formula & symmetry & system & functional & calculated band gap [eV] & experiment \\
\hline
Hg2HfSe4 & I-4 & - & HSEsol & 1.8 & - \\
hexagonal Li$_3$As (trilithium arsenide) & P6/mmm, no. 191 & - & DFT-PBEsol & 0.8 & - \\
MgZnAl4O8 & F-43m & +0.75% biaxial strain in the (001) plane & PBE0@PBE & 6.8 & - \\
ZrTiO4 & P-4m2 & - & DFT-PBEsol & 2.4 & ZrTiO4 (alloy, Pbcn): band gap = 3.65 eV (diffuse reflectance at room temperature) \\
monoclinic In$_2$AlP$_2$As & Cm, no. 8 & -2% [010] uniaxial strain & DFT-r2SCAN & 1.4 & - \\
SnSi3C4 & P3m1 & +0.75% biaxial strain in the (0001) plane & GLLB-SC & 2.2 & - \\
hexagonal VMoN$_2$ & P$\bar{6}$m2, no. 187 & (0001) biaxial strain, ε$_∥$ = +2%, ε$_⊥$ = 0 & DFT-PBEsol & 0.0 & - \\
rhombohedral In$_2$PAs & R3m, no. 160 & - & r2SCAN+rVV10 & 0.3 & - \\